triclinic SrAs2SeS3 (P1) was studied in DFT (r2SCAN), where its electron effective mass m* equals 0.39 m0. Within rVV10, SiSe2F5 (C2/m) (+2.25% shear strain between [100] and [010]) is found to have a lowest Γ-point phonon frequency excluding acoustic modes (imaginary reported as negative) of 50.09 cm-1. tetragonal Al4NAs2P (I-4) was studied in vdW-DF3-opt2, where its formation energy from the elements equals -0.68 eV per atom. rhombohedral Ge2Sb2Se5 (R3m) was studied in r²SCANh+SOC, where its calculated band gap E_g equals 0.15 eV. Within r²SCAN+D3(BJ)-ATM, rhombohedral Cs5CuAs2 (R-3m) is found to have a mean atomic volume of 38.2 Å3/atom. Ca4BiTeSBr (I-4m2) was studied in revM06, where its calculated band gap E_g equals 3.33 eV. rhombohedral Cd5ZnSSe5 (R3) was studied in DFT (PBEsol) (remark: doubtful), where its mean high-frequency relative permittivity equals 7.467 and its mean long-wavelength refractive index equals 2.733. Measurements on MnPtF6 (R-3) find a volume of 13.30 Å³/atom (diffraction). MnPtF6 (R-3) was studied in hybrid DFT (HSE06), where its mean atomic volume equals 14.3 Å3/atom.